Calculated properties

Within RPA@r2SCAN, Pd3In in Pm-3m is found to have a formation energy from the elements of -0.5 eV/atom. In the lab, Pd3In (I4/mmm) shows a formation enthalpy of -212.6 kJ/mol (powder, 320 K, liquid-tin solution calorimetry). Li2ZnI4 in Cmmm was studied in DFT-PBEsol, where its formation energy from the elements equals -1.1 eV/atom. RbBa2AgBr6 in No. 146 was studied in DFT (r2SCAN), where its formation energy from the elements equals -2.0 eV/atom. YCrSi in P4/nmm was studied in hybrid DFT (HSE06) (remark: not the ground state; doubtful), where its lowest zone-center optical phonon frequency (negative if imaginary) equals 106.1 1/cm.